DFT results

RhCo2Ni in Pmm2, +1.5% biaxial strain in the (001) plane by DFT-r2SCAN -> density of states within about 0.2 eV of the Fermi energy 0.679 states/eV per atom, Fermi-surface average of vF 3.671 10⁵ m/s, near-EF spin polarization -52.13 %, maximum local spin moment 2.020 μB
tetragonal TiHfCa2O6 in I4/m, No. 87 by DFT-r2SCAN (remark: doubtful) -> electron effective mass m* 1.06 m_e
BaPd2 in P6/mmm by DFT-r2SCAN -> density of states within about 0.2 eV of the Fermi energy 0.225 states/eV per atom, Hill-averaged shear modulus GH 22.22 GPa, Hill-averaged Young's modulus 59.44 GPa, elastic tensor component C11 115.4 GPa, elastic tensor component C12 70.21 GPa, elastic tensor component C13 33.01 GPa
hexagonal SnAl3IrY3Ge in P-6, No. 174, -0.75% uniaxial strain along [11-20] by HISS -> computed Eg 0.00 eV
tetragonal NpBr4 in I41/amd, No. 141, +2.25% biaxial strain in the (100) plane by optB86b-vdW+U+SOC -> magnetization M 0.41 μB/atom
H8TiAs2F6 in P-3m1 by HSE06+D3 -> computed Eg 7.04 eV
rhombohedral H4MnAs3NS6 in R3, No. 146 by PBEsol+DMFT -> computed Eg 2.63 eV [expt.: band gap 2.08 eV (optical absorption edge)]
orthorhombic PtV5C2 in Immm, No. 71 by r2SCAN+SOC (remark: doubtful: it includes the strain energy of another functional's geometry) -> heat of formation -0.53 eV/atom
C12H12Te4 in C2/m, at 4.5 GPa by rVV10 -> V/N 11.1 Å³ per atom
RbCuF6 in R-3 by DFT-PBEsol -> computed minimum direct band gap 0.720 eV
monoclinic Nb2La2C3 in C2/m, No. 12 by DFT-r2SCAN -> density of states within about 0.2 eV of the Fermi energy 0.699 states/eV per atom
KNaLiCu3P2 in R3m by DFT-PBEsol -> elastic tensor component C13 26.41 GPa, elastic tensor component C33 40.35 GPa, elastic tensor component C44 31.87 GPa, Poisson's ratio (Voigt–Reuss–Hill average) 0.258, isotropic aggregate VP 4.229 km s⁻¹, polycrystalline transverse sound velocity 2.414 km s⁻¹